According to r2SCAN, P on the Ge site (7-fold site) in TaBGe₂ (space group P3m1, No. 156) (site fraction 1/18) has a calculated energy of the lowest unoccupied state relative to the highest occupied state of 0.000 eV.
At the PBE+D4 level, a (112̄0) slab of ordered Mg₀.₅Cd₀.₅Te (space group P3m1, No. 156) (4.6-Å-thick slab) shows a CBM depth below vacuum of 3.14 eV.
According to PBEsol, Ir₂RuFe₆Ni₃ (space group Cmmm, No. 65) has an E_form of 0.11 eV per atom.
At the PBE level, a thin film exposing the (001) face of HfTa₂C₃ (parent-cubic {110} orientation, thickness of about 10 Å, with replacement of the outermost tantalum by tungsten) shows an avg. NN distance rNN of 2.187 Å, a thickness between the outermost atoms of 8.067 Å and a dNN between a substituted site and the rest of the film of 2.072 Å.
According to PBEsol, the (11-20) surface of AgCd (space group P-6m2) (10.5 Å film) (remark: doubtful) has a near-Fermi-level density of states (DOS, window half-width ≈ 0.2 eV) of 0.341 states/eV per atom.
According to PBE, Pt₂Si (space group I4/mmm, No. 139) has a lattice parameter along the a axis of 3.970 Å, a unit-cell parameter c of 6.015 Å, a calculated density of 14.65 g/cm³, an avg. NN distance rNN of 2.490 Å and a shortest interatomic distance of 2.490 Å. In experiments on it, a = 3.933, c = 5.91 Å and the density is 16.268 g/cm³ (X-ray).
At the HSE06@PBE level, a (110) slab of zinc-blende AlP (9.7-Å-thick slab) shows a CBM depth below vacuum of 4.44 eV.
According to PBE, a thin film exposing the (100) face of WGeSi (≈8 Å thick, Ge → Ti substitution at the outermost Ge sites) has a calculated E_gap of 0.00 eV.